{"formula": "CaInLaZn3", "sg": "P3m1", "xc": "DFT (r2SCAN)", "remark": "without LO-TO splitting", "top optical phonon [cm⁻¹]": 190}
{"formula": "ruthenium disulphide (RuS2)", "sg": "P42/mnm", "xc": "HSE12s", "remark": "without LO-TO splitting", "top optical phonon [cm⁻¹]": 494}
{"formula": "C2GeSi5", "sg": "Amm2", "xc": "DFT (r2SCAN)", "remark": "without LO-TO splitting", "top optical phonon [cm⁻¹]": 633}
{"formula": "BaI5La", "sg": "C2/c", "xc": "DFT (r2SCAN)", "remark": "without LO-TO splitting", "top optical phonon [cm⁻¹]": 137}
{"formula": "BaSb2Te4", "sg": "R-3m", "xc": "rVV10", "remark": "without LO-TO splitting", "top optical phonon [cm⁻¹]": 153}
{"formula": "scheelite-type LuVO4", "sg": "I41/a", "expt.": "highest zone-centre phonon = 830 cm⁻¹ (Raman)", "xc": "DFT (PBEsol)", "remark": "without LO-TO splitting", "top optical phonon [cm⁻¹]": 827}
{"formula": "B2C2Ca", "sg": "I4/mcm", "xc": "DFT (PBEsol)", "remark": "without LO-TO splitting", "top optical phonon [cm⁻¹]": 1307}
{"formula": "AuGaLaZn2", "sg": "I-4m2", "xc": "SevenNet-l3i5 (machine-learned potential)", "remark": "without LO-TO splitting", "top optical phonon [cm⁻¹]": 193}
{"formula": "nickel disilicide (NiSi2)", "sg": "Fm-3m", "xc": "MACE-MPA-0 (machine-learned potential)", "remark": "without LO-TO splitting", "top optical phonon [cm⁻¹]": 269}
{"formula": "Ba2CaSr", "sg": "F-43m", "xc": "MACE-MPA-0 (machine-learned potential)", "remark": "without LO-TO splitting", "top optical phonon [cm⁻¹]": 106}
{"formula": "F5SrY", "sg": "P-1", "xc": "DFT (PBEsol)", "remark": "without LO-TO splitting", "top optical phonon [cm⁻¹]": 463}
{"formula": "defect chalcopyrite manganese gallium selenide", "expt.": "highest zone-centre phonon = 255.3 cm⁻¹ (single crystal, 295 K, polarised Raman)", "xc": "B3LYP", "remark": "without LO-TO splitting", "top optical phonon [cm⁻¹]": 236}
{"formula": "GeO4Ti", "sg": "Cmmm", "xc": "vdW-DF", "remark": "without LO-TO splitting", "top optical phonon [cm⁻¹]": 754}
{"formula": "LiPSSe", "sg": "Pm", "xc": "DFT (PBEsol)", "remark": "without LO-TO splitting", "top optical phonon [cm⁻¹]": 514}
{"formula": "In2Ni3Sn", "sg": "P6/mmm", "xc": "SevenNet-0 (machine-learned potential)", "remark": "without LO-TO splitting", "top optical phonon [cm⁻¹]": 223}
{"formula": "Cu2HgSnS2Se2", "sg": "Fmm2", "xc": "DFT (PBEsol)", "remark": "without LO-TO splitting", "top optical phonon [cm⁻¹]": 304}